Computed values

With DFT-PBE, we obtain for a fluorine-for-carbon substitution (FC) (next to 3 Nb and 3 Ti) in Ti3NbAl2C2 in P3m1, No. 156 (1 of 8 replaced) a lattice constant a of 3.066 Å, a lattice constant c of 13.90 Å, a mean distance from the doped site to its 6 nearest neighbours of 2.274 Å and a change in volume per atom of 0.088 %. Calculations on ordered W0.25Mo0.75S0.25Te1.75 in Pm, No. 6 with PBE+D3(BJ) yield a lattice constant a of 6.290 Å, a lattice constant b of 3.414 Å and a lattice constant c of 13.35 Å. With DFT-PBEsol, we obtain for CdInAlO4 in R3m a lattice constant a of 3.321 Å and a lattice constant c of 27.00 Å. Calculations on a phosphorus-for-tellurium substitution (PTe) in rock-salt PbTe (1 of 16 replaced) with DFT-PBEsol yield a lattice constant a of 6.395 Å, a mean distance from the doped site to its 6 nearest neighbours of 2.960 Å and a change in volume per atom of -2.295 %. With DFT-PBEsol, we obtain for a zinc-for-gallium substitution (ZnGa) in GaP in I-4m2, No. 119 (doped with 25% zinc and biaxially strained by +1.5% in the (001) plane) a lattice constant a of 3.901 Å, a lattice constant c of 5.309 Å, a mean distance from the doped site to its 4 nearest neighbours of 2.347 Å and a change in volume per atom of -0.983 %. With DFT-PBEsol, we obtain for Zr substituting for Ti in TiTaSi2 in P-6m2 (25% Zr) a lattice constant a of 2.941 Å, a lattice constant c of 8.331 Å, a mean distance from the doped site to its 12 nearest neighbours of 2.830 Å and a change in volume per atom of 2.771 %. With DFT-PBEsol, we obtain for a zinc-for-gallium substitution (ZnGa) in ordered In0.5Ga0.5Sb in P3m1, No. 156 (1 of 9 replaced) a lattice constant a of 4.445 Å, a lattice constant c of 7.347 Å, a mean distance from the doped site to its 4 nearest neighbours of 2.644 Å and a change in volume per atom of -0.571 %. With DFT-PBE, we obtain for Mn substituting for Ti in TiNbSiGe in Cm (1 in 8) a lattice constant a of 8.900 Å, a lattice constant b of 3.601 Å, a lattice constant c of 4.637 Å, a mean distance from the doped site to its 12 nearest neighbours of 2.824 Å and a change in volume per atom of -0.724 %. With DFT-PBEsol, we obtain for a phosphorus-for-selenium substitution (PSe) (4-fold site) in Ti3Se4 in P6_3/m, No. 176 (1 of 16 replaced) a lattice constant a of 9.771 Å, a lattice constant c of 3.492 Å, a mean distance from the doped site to its 4 nearest neighbours of 2.448 Å and a change in volume per atom of -0.355 %. With DFT-PBE, we obtain for a gallium-for-silicon substitution (GaSi) in a sheet of ordered Ge0.5Si0.5CrSe3 (1 of 4 replaced) a lattice constant a of 6.353 Å, a height between the outermost atoms of 3.265 Å, a mean distance from the doped site to its 4 nearest neighbours of 2.417 Å and a change in area per atom of 1.035 %. Calculations on ordered Mg0.5Zn0.5O in P3m1, No. 156 with DFT-r2SCAN yield a lattice constant a of 3.261 Å, a lattice constant c of 5.128 Å, a density of 4.278 g/cm³, a mean distance to the nearest neighbour of 1.971 Å and a shortest distance between two atoms of 1.962 Å. With DFT-r2SCAN, we obtain for an antimony-for-tantalum substitution (SbTa) (site 1 of 5) in Ta5NbN6 in Pm, No. 6 (1 of 10 replaced) a lattice constant a of 5.265 Å, a lattice constant b of 2.890 Å, a lattice constant c of 9.140 Å, a mean distance from the doped site to its 3 nearest neighbours of 2.236 Å and a change in volume per atom of 1.796 %. Calculations on Ge2Si5 in Cm, No. 8 with DFT-PBE yield a lattice constant a of 6.790 Å, a lattice constant b of 3.920 Å and a lattice constant c of 22.51 Å. With DFT-r2SCAN, we obtain for CsIO3 in R3m, No. 160 a lattice constant a of 6.631 Å and a lattice constant c of 8.115 Å. In experiments on it, a = 6.605, c = 8.087 Å (296 K, diffraction). With DFT-PBEsol, we obtain for a zinc-for-iron substitution (ZnFe) (next to 8 Fe) in Fe7Co in Im-3m, No. 229 (14.3% Zn substitution) a lattice constant a of 5.652 Å, a mean distance from the doped site to its 8 nearest neighbours of 2.448 Å and a change in volume per atom of 2.964 %. With rev-vdW-DF2, we obtain for a vanadium-for-tantalum substitution in CrTaSe4 in P-6m2, No. 187 (1 of 4 replaced) a lattice constant a of 3.318 Å, a lattice constant c of 12.73 Å and a mean distance from the doped site to its 6 nearest neighbours of 2.524 Å.